formula & symmetry & system & theory & remark & result & experimental value \\
\hline
HfNb$_{5}$ & C2/m, No. 12 & -1.5% uniaxial strain along [100], other dimensions held & r²SCAN & without LO-TO splitting & highest Γ-point phonon frequency 200 cm⁻¹ & - \\
Mo$_{2}$VNb$_{5}$ & C2, No. 5 & -4.5% uniaxial strain along [100] & PET-OMat-S (machine-learned potential) & without LO-TO splitting & highest Γ-point phonon frequency 260 cm⁻¹ & - \\
PbMoY & P4/nmm, No. 129 & on the lattice of YMoGe & r²SCAN & without LO-TO splitting & highest Γ-point phonon frequency 262 cm⁻¹ & - \\
Li$_{3}$Cs$_{2}$At$_{5}$ & C2/m, No. 12 & +3.6% biaxial strain in the (100) plane & optB88-vdW & - & strain energy 5.535 meV atom⁻¹; avg. in-plane stress (+ = tension) 0.538 GPa & - \\
Zn2Si2Bi3Sb & C2 & - & SevenNet-l3i5 (machine-learned potential) & - & volume 31 Å^3/atom & - \\
SnAu$_{4}$Sb & P4mm, No. 99 & - & OFR2 & - & DOS within ~0.2 eV of E$_{F}$ 0.344 states/eV per atom & - \\
TlLiS & P3m1, No. 156 & - & MACE-MPA-0 (machine-learned potential) & - & Hill-averaged shear modulus G$_{H}$ 7.07 GPa; VRH Young's modulus 18.45 GPa; stiffness matrix element C11 42.50 GPa; stiffness matrix element C12 14.70 GPa; stiffness matrix element C13 9.28 GPa; stiffness matrix element C33 13.99 GPa & - \\
EuAg5 & F-43m & - & PBEsol & - & ΔH$_{f}$ -0.2 eV atom⁻¹ & - \\
tin monoxide & Pmn2$_{1}$, No. 31 & - & LDA & - & volume 17 Å^3/atom & SnO (P4/nmm): volume = 17.48 Å³/atom (diffraction) \\
Mg$_{2}$Ge$_{4}$Te$_{2}$SSe$_{3}$ & Cm, No. 8 & - & PBEsol & - & polycrystalline transverse sound velocity 2.187 km s⁻¹; Debye temperature from elastic constants 255.8 K & - \\
Al$_{4}$FeMn$_{3}$ & P4/mmm, No. 123 & +1.5% biaxial strain in the (110) plane & PBEsol & - & lowest q = 0 optical phonon frequency ν$_{opt}$ (minus sign if imaginary) 119.9 cm⁻¹ & - \\
Li$_{2}$RbF$_{3}$ & Immm, No. 71 & - & LDA & - & volume 11 Å^3/atom & - \\
NiRh$_{2}$ZnC & P4/mmm, No. 123 & - & r²SCAN & - & ΔH$_{f}$ -0.1 eV atom⁻¹ & - \\
Ga$_{2}$B$_{2}$AsP$_{3}$ & Pm, No. 6 & - & SevenNet-l3i5 (machine-learned potential) & - & volume 16 Å^3/atom & - \\
Zn$_{2}$Li$_{2}$AsP & Cm, No. 8 & -1.2% uniaxial strain along [100] & HSE06 & - & theoretical minimum vertical band gap 1.660 eV & - \\
GaCuNi$_{2}$ & P4/mmm, No. 123 & +4.5% shear strain between [110] and [001] & PBEsol & - & DOS within ~0.2 eV of E$_{F}$ 0.324 states/eV per atom; strain energy 9.070 meV atom⁻¹; shear stress component 5.704 GPa & - \\